Benchmark for KInS2 (C2/c)

Volume
- calculated, r2SCAN meta-GGA: 28.4 Å³/atom
- calculated, r2SCAN+D3: 27.7 Å³/atom
- calculated, HSE06 hybrid DFT: 28.7 Å³/atom
- calculated, PBE0: 28.62 Å³/atom
- calculated, HSE06+D3: 26.73 Å³/atom
- calculated, DFT-LDA: 26.27 Å³/atom
- calculated, revPBE: 30.92 Å³/atom
- calculated, revTPSS: 28.75 Å³/atom
- calculated, GGA-PBE: 29.32 Å³/atom
- calculated, r2SCAN0: 28.11 Å³/atom
- calculated, PBE+D3: 27.81 Å³/atom
- calculated, GGA-PBEsol: 27.74 Å³/atom
- calculated, LAK: 28.64 Å³/atom
- calculated, B3LYP: 29.98 Å³/atom
- experiment: 27.91 Å³/atom (diffraction)